[DFT-LDA] BaPbFeBiO6 in F-43m, spins ferromagnetic (remark: doubtful): near-Fermi-level density of states (DOS, window half-width ≈ 0.4 eV) = 0.171 states/eV per atom, spin polarization near the Fermi level = -59.70 %
[r²SCAN] Al4Zr2C5 in R-3m: near-Fermi-level density of states (DOS, window half-width ≈ 0.4 eV) = 0.152 states/eV per atom
[GGA-PBEsol] VCoSi in Amm2: near-Fermi-level density of states (DOS, window half-width ≈ 0.4 eV) = 0.988 states/eV per atom
[rev-vdW-DF2] monoclinic ordered PtS0.5Se1.5 in No. 10: near-Fermi-level density of states (DOS, window half-width ≈ 0.4 eV) = 0.272 states/eV per atom
[DFT-LDA] monoclinic ordered Si0.5Sn0.5 in No. 8, ε_biax = +1% in the (001) plane (remark: doubtful): near-Fermi-level density of states (DOS, window half-width ≈ 0.4 eV) = 0.421 states/eV per atom
[DFT-LDA] orthorhombic Co2FeAl in No. 65, Cmmm-ordered, unlike-pair fraction 50%: near-Fermi-level density of states (DOS, window half-width ≈ 0.4 eV) = 0.485 states/eV per atom, spin polarization near the Fermi level = -3.20 %, largest on-site spin moment = 2.866 μ_B; vs experiment: CoFe0.5Al0.5 (Pm-3m): ordered moment = 2.68 μB (film, 10 nm, for Fe, 300 K, XMCD sum rules)
[DFT-LDA] cubic ordered CuZnAs0.25P0.75 in No. 215, +3% biaxial (001) strain at constant perpendicular cell length: near-Fermi-level density of states (DOS, window half-width ≈ 0.4 eV) = 0.102 states/eV per atom, average in-plane stress (tensile positive) = 6.018 GPa
[GGA-PBEsol] orthorhombic AuAg9In2 in No. 65, uniaxial ε_[100] = +1.6%, ε⊥ = 0: near-Fermi-level density of states (DOS, window half-width ≈ 0.4 eV) = 0.295 states/eV per atom, uniaxial stress (+ tensile, − compressive) = 2.624 GPa
[GGA-PBE] trigonal ordered Bi2Se0.75S0.25 in No. 156, uniaxially strained by +1.6% along [0001]: near-Fermi-level density of states (DOS, window half-width ≈ 0.4 eV) = 0.423 states/eV per atom, uniaxial stress (+ tensile, − compressive) = 0.594 GPa
[SCAN] rhombohedral ordered CoGe0.625Si0.375 in No. 146: near-Fermi-level density of states (DOS, window half-width ≈ 0.4 eV) = 0.437 states/eV per atom
[GGA-PBE] rhombohedral TiNb in No. 166: near-Fermi-level density of states (DOS, window half-width ≈ 0.4 eV) = 1.641 states/eV per atom
[GGA-PBE] monoclinic W2MoReTe8 in No. 6, uniaxial ε_[100] = +1.6%, ε⊥ = 0: near-Fermi-level density of states (DOS, window half-width ≈ 0.4 eV) = 0.368 states/eV per atom